chalcopyrite LiGaTe2; HSE06@PBE; calculated minimum direct energy gap 2.528 eV; vs measured: band gap = 2.31 eV (chalcopyrite)
RaSb2O6 (P-31m), +3% biaxial strain in the (0001) plane, other dimensions held; DFT-HSE06; calculated minimum direct energy gap 3.998 eV; strain energy Es 26.41 meV atom⁻¹; mean in-plane normal stress in the tension-positive convention 8.663 GPa
Sr2CaBr6 (No. 12), +1.5% uniaxial strain along [001]; r2SCAN0; calculated minimum direct energy gap 6.510 eV
Mg2LaTaO6 (No. 12); DFT-HSE06; calculated minimum direct energy gap 4.717 eV
CuInTe2 (Pmn21), -1.5% biaxial strain in the (001) plane; HISS; calculated minimum direct energy gap 0.741 eV; strain energy Es 2.722 meV atom⁻¹; mean in-plane normal stress in the tension-positive convention -0.940 GPa; vs measured: unstrained CuInTe2 (chalcopyrite, I-42d): band gap = 0.95 eV (298 K)
SnS2O8 (C2/m), at 2 GPa; evGW0@r2SCAN; calculated minimum direct energy gap 6.357 eV
wurtzite ZnS; AM05; calculated minimum direct energy gap 2.248 eV; vs measured: band gap = 3.91 eV (2H, 2 K, gap at Gamma)
urea (CH4N2O) (No. 113), at 2 GPa; HSE06+D3; calculated minimum direct energy gap 6.841 eV; hole effective mass (harmonic mean over directions) 4.487 m₀; vs measured: CH4N2O (P-421m) at ambient pressure: optical gap = 6.18 eV (optical data)
C6H16Al2Cl4N2 (P-1), +1% uniaxial strain along [010]; HSE06+D3; calculated minimum direct energy gap 7.234 eV
CS2 (No. 205), at 2 GPa; DD-PBE0; calculated minimum direct energy gap 5.007 eV
C6H8N2O2 (P21/c), at 3 GPa; DD-PBE0; calculated minimum direct energy gap 4.189 eV
ordered Mg0.25Hg0.75S (No. 160), +1.5% biaxial strain in the (11-20) plane; DFT-r2SCAN; calculated minimum direct energy gap 0.273 eV
MgTa2O6 (No. 136), +1.5% uniaxial strain along [110]; BLYP; calculated minimum direct energy gap 2.961 eV; vs measured: unstrained MgTa2O6 (P42/mnm): band gap = 4.28 eV (absorption edge in optical transmission)
W2MoS2Se4 (P3m1); MN12-SX; calculated minimum direct energy gap 1.283 eV
C2I4O2Pt2 (C2/c); evGW@r2SCAN; calculated minimum direct energy gap 3.958 eV
SNF (No. 114), at 3 GPa; HSE06+D3(BJ); calculated minimum direct energy gap 5.059 eV
BaSe (P63/mmc); GW (G₀W₀@HSE06); calculated minimum direct energy gap 3.456 eV; vs measured: BaSe (NaCl structure, Fm-3m): smallest direct gap = 3.66 eV (2 K, at X)
K2CuCoH6 (No. 164); DFT-PBEsol; calculated minimum direct energy gap 1.219 eV
ScGeTaO6 (No. 102); DFT (LDA); calculated minimum direct energy gap 2.182 eV
B3 BeS, +2% biaxial strain in the (001) plane; RS-DDH; calculated minimum direct energy gap 6.989 eV
Pb5Sn2Se2Te5 (R3m), at 3 GPa; AK13; calculated minimum direct energy gap 0.999 eV
C5H4N2O3S2 (No. 2), -3.6% biaxial strain in the (001) plane, other dimensions held; HSE06+D3(BJ); calculated minimum direct energy gap 3.178 eV
C12H8O2S (No. 15), at 1 GPa; r2SCAN+D3(BJ); calculated minimum direct energy gap 2.952 eV
Li2Si3O7 (No. 57); DD-r2SCANH; calculated minimum direct energy gap 9.902 eV